DFT results

Crystal  Symmetry  Case  measured  Functional  Result
CaMo2O4  Fd-3m  u: 3.5, double counting: following, bands: pbesol, kelvin: 600  -  PBEsol+DMFT at 600 K with U = 3.5 eV, paramagnetic  DMFT-calculated electronic gap of the paramagnet 1.48 eV; max. long-lived local moment m_z (DMFT, PM phase) 2.71 μ_B; maximum DMFT instantaneous local moment √⟨m_z²⟩ 2.89 μ_B
wurtzite CdSe  P63mc  -  volume 28.05 Å³/atom (diffraction)  r2SCAN+rVV10  cell volume per atom 28 Å³ per atom
V3Mn2O8  C2/m, #12  -  -  HSE06  maximum local magnetic moment 4.17 μ_B; μ_0M 0.00 T; FM stabilisation energy against the most favourable competing order -8 meV per magnetic atom
Te2O3F2  P-1, #2  -  -  HSE06  computed bandgap 4.7 eV